{"formula": "monoclinic Sr6AsP2At3", "sg": "No. 12", "xc": "DFT-PBEsol", "hole mass (harmonic mean over directions) [m_e]": 0.519, "shear modulus (Hill average) [GPa]": 18.21, "Young's modulus (Hill average) [GPa]": 45.48, "highest zone-centre vibration of the computed cell [cm⁻¹]": 236.8, "energy of mixing from Sr2PAt and Sr2AsAt in the R-3m structure [meV/atom]": 0.449, "Poisson's ratio (Hill average)": 0.249}
{"formula": "trigonal AlGa3Se2S2", "sg": "No. 156", "case": "neutral Ga_{Al} center, 32-atom simulation cell, with respect to the elemental phases", "xc": "HSE06+D3(BJ)", "remark": "doubtful: it includes the strain energy of another functional's geometry", "defect formation energy [eV]": 0.4}
{"formula": "orthorhombic Al5Pd2Ba", "sg": "No. 71", "case": "(010)-oriented surface, t_film = 11.0 Å", "xc": "DFT-r2SCAN", "work function [eV]": 3.5}
{"formula": "orthorhombic Ti2HfO", "sg": "No. 65", "xc": "PBEsol+DMFT", "largest lasting moment of a d shell in the paramagnet [μB]": 0.092, "largest instantaneous moment of a d shell [μB]": 1.589, "mass enhancement of the quasiparticles": 1.138}
{"formula": "tetragonal Zn3Cu2Ag", "sg": "No. 123", "case": "neutral Ag_{Zn} center (14-fold site), 24-atom simulation cell, with respect to the elemental phases", "xc": "DFT-PBEsol", "defect formation energy [eV]": 0.5}
{"formula": "trigonal AlGeP", "sg": "No. 156", "case": "In_{Ge} center (next to 1 Al and 3 Ge), 1 out of 8", "xc": "DFT-HSE06", "computed widest gap near the Fermi level [eV]": 0.346, "computed gap between filled and empty levels [eV]": 0.000}
{"formula": "trigonal HfSc3C2Sb2", "sg": "No. 156", "xc": "DFT-r2SCAN", "volume [Å³ per atom]": 18}
{"formula": "Sn3NbS8", "case": "neutral Nb_{Sn} center (site 1 of 2) in a sheet, 36-atom supercell", "xc": "DFT-HSE06", "density of states within about 0.4 eV of the Fermi level [states/eV per atom]": 0.072}
{"formula": "cubic ZnRhRuV", "sg": "No. 216", "xc": "DFT-HSE06", "remark": "doubtful: it includes the strain energy of another functional's geometry", "energy of formation [eV per atom]": -0.6}
{"formula": "orthorhombic CuYS2", "sg": "No. 19", "case": "(001)-oriented surface, t_film = 12.4 Å", "xc": "DFT-HSE06", "electron affinity [eV]": 4.1}
{"formula": "Pu2Pd2In", "sg": "P4/mbm", "case": "(100) surface, 7.4 Å film", "xc": "PBEsol+SOC", "remark": "not the ground state", "work function [eV]": 3.2}
{"formula": "Pb4S3Se", "sg": "P-1", "case": "neutral Pb vacancy (next to 4 S and 2 Se), 32-atom cell, from the pure elements", "xc": "DFT (LDA)", "remark": "doubtful: it includes the strain energy of another functional's geometry", "defect formation energy [eV]": 2.3}
{"formula": "rhombohedral Ga2Zn2Pt2Mg", "sg": "No. 166", "case": "(11-20)-oriented surface, t_film = 6.5 Å", "xc": "DFT-HSE06", "computed band gap [eV]": 0.0}
{"formula": "monoclinic MoYN3", "sg": "No. 15", "xc": "DSH", "computed widest gap near the Fermi level [eV]": 3.344, "computed gap between filled and empty levels [eV]": 3.344}
{"formula": "WNbS3Se", "case": "Sb_{Se} center in a sheet, 1 out of 6", "xc": "DFT-r2SCAN", "density of states within about 0.4 eV of the Fermi level [states/eV per atom]": 0.409}
{"formula": "GaS", "sg": "C2/m", "case": "sheet, 1 layer", "xc": "MS1", "computed band gap [eV]": 2.9, "experimental value": "GaS (2H hexagonal, P63/mmc): band gap 2.7 eV (few layers, 5 layers, spectroscopic imaging ellipsometry)"}
{"formula": "CrB-type ScSi", "case": "(100)-oriented surface, t_film = 4.0 Å", "xc": "DFT-HSE06", "work function [eV]": 4.1}
{"formula": "tetragonal Al2YLa", "sg": "No. 123", "case": "In_{Al} center, 1 out of 16", "xc": "DFT-PBEsol", "substitution energy [eV]": -0.2}
{"formula": "Cd2SnBr6", "sg": "C2/m", "case": "neutral Br vacancy (next to 1 Cd and 2 Sn), 36-atom cell", "xc": "r²SCAN+D3(BJ)", "net spin moment of the cell [μB]": 1, "largest spin moment on one atom [μB]": 0.177}
{"formula": "Pb2Sn2SeSTe2", "sg": "Pmm2", "xc": "DFT-PBEsol", "energy of formation [eV per atom]": -0.4}
{"formula": "orthorhombic WLa2N4", "sg": "No. 70", "case": "(001)-oriented surface, t_film = 6.6 Å", "xc": "DFT-PBEsol", "electron affinity [eV]": 3.7}
{"formula": "rhombohedral SnPbBiLaO6", "sg": "No. 146", "xc": "DFT-PBEsol", "mean electronic relative permittivity": 5.944, "long-wavelength refractive index (mean over directions)": 2.438}
{"formula": "monoclinic TiHfSe2Te2", "sg": "No. 8", "case": "ultrathin sheet, thickness of 2 layers", "xc": "r²SCAN+D3(BJ)", "cleavage energy [J/m²]": 0.4}
{"formula": "orthorhombic NbHf3VC5", "sg": "No. 44", "xc": "PET-MAD-S 1.6 (machine-learned potential)", "remark": "without LO-TO splitting", "top optical phonon [cm⁻¹]": 674}